First-principles data

With r²SCAN, we obtain for BaNi$_{2}$Ge$_{2}$ [I4/mmm] a volume of 20.3 Å³/atom.

Calculations on Mg$_{5}$Ti$_{13}$O$_{30}$ [Pm] with r²SCAN yield a volume of 11.4 Å³/atom.

Calculations on ZrTa$_{2}$C$_{2}$ [R$\bar{3}$m] with r2SCAN+rVV10 yield a volume of 13.4 Å³/atom.

Calculations on Co2VGa [Fm-3m] with r²SCAN yield a volume of 11.7 Å³/atom. Experiment gives it a volume of 12.08 Å³/atom (diffraction).

With r²SCAN, we obtain for HfCu6Si2 [P4/mmm] a volume of 12.9 Å³/atom.

With r²SCAN, we obtain for HfTa$_{2}$N$_{4}$ [C2/m] a volume of 12.1 Å³/atom.

With r²SCAN, we obtain for Sr$_{3}$Ga$_{3}$N$_{5}$ [P$\bar{1}$] a volume of 15.3 Å³/atom.

With HSE06, we obtain for TlAs$_{3}$O$_{8}$ [P$\bar{3}$] a volume of 15.2 Å³/atom.

Calculations on AcMnO$_{3}$ [Pm$\bar{3}$m] with r2SCAN+rVV10 yield a volume of 12.3 Å³/atom.

Calculations on GdRuO$_{4}$ [C2/c] with r²SCAN yield a volume of 12.3 Å³/atom.

Calculations on Ti2In2N [R-3m] with r²SCAN yield a volume of 16.3 Å³/atom.

Calculations on Hf$_{6}$N$_{5}$ [C2/m] with PBEsol yield a volume of 12.4 Å³/atom.

With r2SCAN+rVV10, we obtain for CaPtSb [Pnma] a volume of 22.0 Å³/atom.

Calculations on AlS [P6$_{3}$/mmc] with r²SCAN yield a volume of 22.7 Å³/atom.

With r²SCAN, we obtain for Ni$_{2}$Ir$_{13}$ [P$\bar{1}$] a volume of 13.8 Å³/atom.

Calculations on Mg$_{2}$Ir$_{5}$SiB$_{2}$ [P4/mbm] with PBEsol yield a volume of 12.5 Å³/atom. Measurements on it find a volume of 12.56 Å³/atom (diffraction).